Computed values

Q: What does RPBE give for tetragonal In<sub>2</sub>GaP<sub>3</sub> in I-4m2, tetragonal (remark: doubtful: it includes the strain energy of another functional's geometry)?
A: The formation energy per atom is -0.27 eV atom⁻¹.

Task: estimate the LAK result for trigonal TiMo<sub>3</sub>C<sub>2</sub>N<sub>2</sub> in P-3m1, trigonal (remark: doubtful: it includes the strain energy of another functional's geometry).
Answer: formation energy per atom -0.43 eV atom⁻¹

Q: What does RPBE+D3 give for monoclinic BiSb<sub>3</sub>Se<sub>2</sub>Te<sub>4</sub> in Cm, monoclinic (remark: doubtful: it includes the strain energy of another functional's geometry)?
A: The formation energy per atom is -0.22 eV atom⁻¹.

Task: estimate the r²SCAN result for triclinic ordered PbS<sub>0.8</sub>Te<sub>0.1</sub>Se<sub>0.1</sub> in P-1, triclinic (remark: doubtful: it includes the strain energy of another functional's geometry).
Answer: formation energy per atom -0.66 eV atom⁻¹

Task: estimate the PBEsol+D3 result for hexagonal gallium telluride.
Answer: formation energy per atom -0.32 eV atom⁻¹
In the lab, GaTe (C2/m) shows a formation enthalpy of -78.8 kJ/mol (298 K, calorimetry).

Q: What does MACE-MPA-0 (machine-learned potential) give for Cu2PdSn in P21/m?
A: The formation energy per atom is -0.20 eV atom⁻¹.

Q: What does r²SCAN give for orthorhombic AgPbSn in Fmmm, orthorhombic (remark: doubtful: it includes the strain energy of another functional's geometry)?
A: The formation energy per atom is 0.08 eV atom⁻¹.

Q: What does PET-MAD-S 1.6 (machine-learned potential) give for a sheet of In<sub>2</sub>GaSe<sub>2</sub>S?
A: The formation energy per atom is -0.67 eV atom⁻¹.

Q: What does LDA give for monoclinic ordered Sc<sub>0.25</sub>In<sub>0.25</sub>Al<sub>0.5</sub>N in Pm, monoclinic (remark: doubtful: it includes the strain energy of another functional's geometry)?
A: The formation energy per atom is -1.36 eV atom⁻¹.

Task: estimate the PET-MAD-S 1.6 (machine-learned potential) result for monoclinic ordered In<sub>0.25</sub>Ga<sub>0.25</sub>Al<sub>0.5</sub>Sb in Cm, monoclinic.
Answer: formation energy per atom -0.23 eV atom⁻¹

Task: estimate the PBE result for monoclinic MnSbS<sub>2</sub>Br in C2/m, monoclinic (remark: doubtful: it includes the strain energy of another functional's geometry).
Answer: formation energy per atom -0.57 eV atom⁻¹

Q: What does PET-OMat-S (machine-learned potential) give for PbCdSnTeSe2 in Cm?
A: The formation energy per atom is -0.43 eV atom⁻¹.

Task: estimate the r²SCAN result for LaGa2 in Imma.
Answer: formation energy per atom -0.71 eV atom⁻¹
Measurements on LaGa2 (P6/mmm) find a formation enthalpy of -208 kJ/mol, or -0.717 eV per atom (give or take 0.025, by direct synthesis calorimetry).

Q: What does PBE+D3(BJ) give for orthorhombic NbWSe<sub>4</sub> in Pmn2<sub>1</sub>, orthorhombic?
A: The formation energy per atom is -0.60 eV atom⁻¹.

Q: What does PBEsol give for HfTi2N3 in C2/c?
A: The formation energy per atom is -1.94 eV atom⁻¹.

Q: What does MACE-MPA-0 (machine-learned potential) give for monoclinic Ta<sub>3</sub>Nb<sub>4</sub>VC<sub>6</sub>N<sub>2</sub> in Cm, monoclinic?
A: The formation energy per atom is -0.39 eV atom⁻¹.

Task: estimate the PBE result for monoclinic Sc<sub>4</sub>AlInN<sub>6</sub> in Cm, monoclinic (remark: doubtful: it includes the strain energy of another functional's geometry).
Answer: formation energy per atom -1.33 eV atom⁻¹

Task: estimate the PBEsol result for trigonal Hf<sub>4</sub>Nb<sub>2</sub>CN<sub>5</sub> in P-3m1, trigonal.
Answer: formation energy per atom -1.56 eV atom⁻¹

Q: What does PET-OMat-S (machine-learned potential) give for monoclinic Au<sub>2</sub>Cu<sub>3</sub> in C2/m, monoclinic?
A: The formation energy per atom is -0.03 eV atom⁻¹.

Q: What does PBEsol give for rutile tin dioxide in P4<sub>2</sub>/mnm, tetragonal?
A: The formation energy per atom is -1.78 eV atom⁻¹.
Measurements on it find a formation enthalpy of -580.7 kJ/mol (tetragonal, 298 K).

Task: estimate the r²SCAN result for rhombohedral CrVO<sub>3</sub> in R3c, rhombohedral (remark: not the ground state).
Answer: formation energy per atom -2.53 eV atom⁻¹

Q: What does r²SCAN give for TaVN2 in P-6 (remark: doubtful: it includes the strain energy of another functional's geometry)?
A: The formation energy per atom is -1.26 eV atom⁻¹.

Q: What does PET-OMat-S (machine-learned potential) give for orthorhombic ordered CdSe<sub>0.75</sub>Te<sub>0.25</sub> in Pmm2, orthorhombic?
A: The formation energy per atom is -0.58 eV atom⁻¹.

Q: What does PBEsol give for cubic NaBaSrO<sub>6</sub>Cl in F-43m, cubic?
A: The formation energy per atom is -1.38 eV atom⁻¹.

Q: What does PBEsol give for Zr2SnSiO8 in I-4m2 (remark: doubtful: it includes the strain energy of another functional's geometry)?
A: The formation energy per atom is -2.75 eV atom⁻¹.

Q: What does PET-MAD-S 1.6+D3(BJ) (machine-learned potential) give for monoclinic ordered WSe<sub>1.5</sub>Te<sub>0.5</sub> in C2/m, monoclinic?
A: The formation energy per atom is -0.48 eV atom⁻¹.

Q: What does r²SCAN give for monoclinic hafnium diselenide (HfSe<sub>2</sub>) in P2<sub>1</sub>/c, monoclinic (remark: doubtful: it includes the strain energy of another functional's geometry)?
A: The formation energy per atom is -1.39 eV atom⁻¹.

Task: estimate the LDA result for a sheet of Ga<sub>6</sub>Te<sub>2</sub>SeS<sub>3</sub> (remark: doubtful: it includes the strain energy of another functional's geometry).
Answer: formation energy per atom -0.50 eV atom⁻¹

Q: What does rev-vdW-DF2 give for monoclinic Bi<sub>3</sub>SbTe<sub>6</sub> in Cm, monoclinic?
A: The formation energy per atom is -0.20 eV atom⁻¹.

Q: What does PET-OMAD-S (machine-learned potential) give for monoclinic Ba<sub>3</sub>Pd<sub>6</sub>P<sub>3</sub>SbAs<sub>2</sub> in Cm, monoclinic?
A: The formation energy per atom is -0.77 eV atom⁻¹.

Task: estimate the LDA result for rhombohedral ordered Si<sub>1.5</sub>Ge<sub>1.5</sub>N<sub>4</sub> in R-3m, rhombohedral (remark: doubtful: it includes the strain energy of another functional's geometry).
Answer: formation energy per atom -1.04 eV atom⁻¹

Task: estimate the LDA result for PbFCl-type yttrium oxychloride (remark: doubtful: it includes the strain energy of another functional's geometry).
Answer: formation energy per atom -3.58 eV atom⁻¹
In experiments on it, the formation enthalpy is -1005 kJ/mol, or -3.472 eV/atom (powder, 298 K, solution calorimetry in 4 N HCl).